Calculated properties

V3Zn2 in I4/mmm (+1% uniaxial strain along [110]) was studied in GGA-PBEsol, where its density of states within about 0.2 eV of the Fermi level equals 0.741 states/eV per atom, its energy relative to the unstrained cell equals -0.232 meV/atom and its uniaxial stress, positive in tension equals -0.759 GPa.
Within GGA-PBEsol, LaCoAs2 in P4/nmm, No. 129 is found to have a volume of 19.4 Å³ per atom.
Ti3MoRu3Co in P4mm, No. 99 (+1% biaxial strain in the (100) plane) was studied in GGA-PBEsol, where its net magnetic moment equals 0.18 μB per atom.
La2Fe2O3S2 in I4/mmm, No. 139 (spins alternating (101) planes) was studied in MVS, where its largest spin moment on one atom equals 3.454 μB. As measured, La2Fe2O3S2 (anti-Sr2MnO2Mn2Sb2 type, tetragonal, I4/mmm) has an ordered moment of 3.3 μB (for Fe, 1.8 K, neutron powder diffraction).
MnPt2Co3 in C2/m, No. 12 was studied in HISS, where its volume equals 14.1 Å³ per atom.
Within DFT-LDA, a sheet of ordered SnSe0.5Te0.5 (+1% biaxial strain in its plane) is found to have a hole mass (harmonic mean over directions) of 0.247 m_e.
Cd2Zn5S7 in R3m, No. 160 was studied in MACE-MPA-0 (machine-learned potential), where its shear modulus (Hill average) equals 24.97 GPa, its Young's modulus (Hill average) equals 66.12 GPa, its elastic constant C11 equals 101.5 GPa, its elastic constant C12 equals 43.03 GPa, its elastic constant C13 equals 38.39 GPa and its elastic constant C33 equals 122.8 GPa.
Within HSE03, MgLaYAl in P42/mmc is found to have a density of states within about 0.4 eV of the Fermi level of 0.657 states/eV per atom.
Within PET-MAD-S 1.6 (machine-learned potential), Cu2ZnSnSe2Te2 in C2, No. 5 is found to have a formation energy of -0.38 eV per atom.
Ge3Si2C in P3m1, No. 156 (+3% shear strain between [11-20] and [0001]) was studied in r2SCAN meta-GGA, where its density of states within about 0.2 eV of the Fermi level equals 0.092 states/eV per atom, its energy relative to the unstrained cell equals 3.110 meV/atom and its shear stress equals 1.848 GPa.
Within OFR2, Sr2ZrTaO6 in Fm-3m (-1.5% uniaxial strain along [110], other dimensions held) is found to have a density of states within about 0.2 eV of the Fermi level of 0.193 states/eV per atom.
rhombohedral KNbO3 (+2% biaxial strain in the (10-10) plane, other dimensions held) was studied in GGA-PBEsol, where its mean distance to the nearest neighbour equals 2.063 Å, its shortest distance from O to its first shell of neighbours equals 1.885 Å and its longest distance from O to its first shell of neighbours equals 2.198 Å.
Within r2SCAN meta-GGA, Hf8Ru3Ni in P4/mmm, No. 123 is found to have a density of 13.54 g/cm³, a mean distance to the nearest neighbour of 2.790 Å, a lattice constant a of 3.235 Å, a lattice constant c of 20.98 Å and a mean distance from the Ni site to its 8 nearest neighbours of 2.777 Å.
Within r2SCAN+rVV10, Sc4NO3 in Pm-3m, No. 221 is found to have a density of states within about 0.2 eV of the Fermi level of 0.333 states/eV per atom.
Within GGA-PBEsol, CaYCu2Ga4 in Amm2, No. 38 is found to have a formation energy of -0.48 eV per atom.
Within GGA-PBEsol, Ba2SrCaSe3S in C2/m (C2/m order with 42% unlike pairs) is found to have an energy relative to the Pm order of -0.047 meV/atom.